Crystal & Symmetry & System & observed & Method & Remark & Atomic volume [A^3/atom] \\
\hline
Ti4Nb3Al9 & P4/mmm & - & - & PET-OMAD-S (machine-learned potential) & - & 16.0 \\
TiWSiGe & Pmm2 & - & - & PET-OMAD-S (machine-learned potential) & - & 14.8 \\
ordered Si0.5Ge0.5 & P-6m2 & uniaxial strain ε = +1% along [11-20] & - & DFT-PBEsol & - & 21.4 \\
Cu2InAlO4 & P-3m1 & +1.6% biaxial strain parallel to (0001) & - & SevenNet-0+D3(BJ) (machine-learned potential) & - & 12.1 \\
CoCu2Al3 & Fmm2 & - & - & CHGNet 0.3.0 (machine-learned potential) & doubtful: it relaxed to a cell whose proportions differ from the given one's by over 8% & 13.7 \\
Hf2TaC3 & I4/mmm & - & - & PET-OMat-S (machine-learned potential) & - & 12.0 \\
WS2 & P63/mmc & +2.4% biaxial strain parallel to (0001) & unstrained WS2 (P63/mmc): volume = 17.68 Å³/atom (diffraction) & GFN1-xTB (tight binding) & - & 17.8 \\
B1 LaSb & - & - & volume = 34.17 Å³/atom (diffraction) & DFT-PBE & - & 35.1 \\